Simulation summary

## lanthanum gallate (Pm-3m)
hybrid DFT (HSE06) results
cell volume per atom: 11.6 Å3/atom
lab value: LaGaO3 (Pnma): volume 11.78 Å³/atom (diffraction)

## Ru2RhNi2Ga5 intermetallic (R-3m), -1% uniaxial strain along [0001]
PET-OMat-S (machine-learned potential) results
cell volume per atom: 13.3 Å3/atom

## Mo2Re2S7Te (Pm)
rVV10 results
average DOS within approximately ±0.4 eV of the Fermi level: 0.538 states/eV per atom
VRH shear modulus G: 28.91 GPa
aggregate Young's modulus Y (VRH): 72.48 GPa
VRH Poisson's ratio: 0.254

## B5PAs3Sb (R3m), +1% biaxial strain in the (10-10) plane
DFT (r2SCAN) results
cell volume per atom: 14.4 Å3/atom

## GeZrO3 (R3m)
MACE-MPA-0 (machine-learned potential) results
remark: without LO-TO splitting
top zone-centre optical mode: 580 cm-1

## Ba2PbBi2 intermetallic (Cmc21)
hybrid DFT (HSE06) results
formation energy: -0.82 eV per atom

## strontium zinc indium germanide SrZn2InGe (I4mm), on the lattice of SrMg2InGe
DFT (r2SCAN) results
average DOS within approximately ±0.2 eV of the Fermi level: 0.215 states/eV per atom

## tin ditelluride (P63mc)
SevenNet-l3i5 (machine-learned potential) results
remark: doubtful: it includes the strain energy of another functional's geometry
formation energy: -0.08 eV per atom

## Zn2InSb2 (I4/mmm), +1.2% biaxial strain in the (110) plane
hybrid DFT (HSE06) results
cell volume per atom: 25.8 Å3/atom

## Al2B6N5P3 (P3m1)
MACE-MPA-0 (machine-learned potential) results
formation energy: -0.51 eV per atom

## lanthanum manganese aluminum oxide La2MnAlO6 (P4/mmm)
DFT (LDA) results
average DOS within approximately ±0.2 eV of the Fermi level: 0.169 states/eV per atom
spin polarization around the Fermi energy: 97.93 %
largest on-site spin moment: 3.727 Bohr magnetons

## YRu intermetallic (P63/mmc)
DFT (r2SCAN) results
cell volume per atom: 23.0 Å3/atom